First-principles data

GGA-PBEsol run on wurtzite CdSe (space group P63mc), (10-10)-oriented surface, 7.5 Å slab finished: ionization potential = 5.7 eV [measured: CdSe (P63mc): ionisation energy = 6.65 eV]
GGA-PBEsol run on HfSc5FeSb2 (space group Amm2) finished: volume per atom = 21 Å³/atom
WC run on hcp Ti, (0001)-oriented surface, 11.5 Å slab (remark: doubtful: it includes the strain energy of another functional's geometry) finished: surface formation energy = 2.1 J m⁻² [measured: Ti (P63/mmc): mean surface energy = 1.7 J/m²]
SevenNet-0 (machine-learned potential) run on zinc blende InSb (space group F-43m) finished: volume per atom = 37 Å³/atom [measured: volume = 33.85 Å³/atom (diffraction)]
GGA-PBE run on B2 TiOs finished: average DOS within approximately ±0.2 eV of the Fermi level = 0.214 states/eV per atom
GGA-PBEsol run on MoSe2, Nb_Mo in a sheet, 8.33% Nb-doped finished: distance between the outermost atomic planes = 3.367 Å, average distance from the dopant site to its 6 nearest neighbors = 2.560 Å, per-atom area change ΔA/A_0 = 0.541 %
GGA-PBEsol run on IrO2, 2D sheet finished: WF = 6.3 eV
MACE-MPA-0 (machine-learned potential) run on YSc3Si6N8O6 (space group Cm) finished: E_form = -2.1 eV atom⁻¹
GGA-PBEsol run on Sc2AlInN4 (space group Pmm2), neutral V_N (site 2 of 4), (001) biaxial strain ε = -1.6% (indexed on the ordered crystal's axes), 32 atoms per cell finished: mean radial shift ⟨Δr⟩ of the defect's first neighbours (negative if inward) = 0.017 Å, displacement d_max of the most displaced host atom = 0.266 Å
PBEsol+D3(BJ) run on CuPt-ordered Ga2PAs, (11-20)-oriented surface, 11.8 Å slab (remark: doubtful: it includes the strain energy of another functional's geometry) finished: surface formation energy = 1.1 J m⁻²
rSCAN run on AlInGa4As6 (space group C222) finished: CBM effective mass = 0.04 m₀
SevenNet-0 (machine-learned potential) run on β-Si3N4 (space group P63/m), O substituting for N (site 1 of 2), 1 in 16 finished: energy of substitution = -1.3 eV
PET-MAD-S 1.6 (machine-learned potential) run on ZrIn3N4 (space group Pm-3m) finished: E_form = -0.4 eV atom⁻¹
PET-OMAD-S (machine-learned potential) run on CuAl7 (space group R-3m), (11-20)-oriented surface, 5.7 Å slab finished: surface formation energy = 1.1 J m⁻²
PBE+D3(BJ) run on SnP (space group P-3m1), Pb substituting for Sn, 1 in 18 finished: average DOS within approximately ±0.4 eV of the Fermi level = 0.200 states/eV per atom
GGA-PBEsol run on Zr2VSe6, 2D sheet finished: average DOS within approximately ±0.4 eV of the Fermi level = 0.454 states/eV per atom, spin polarization near E_F = 69.10 %, max. atomic spin moment m_s = 1.172 μB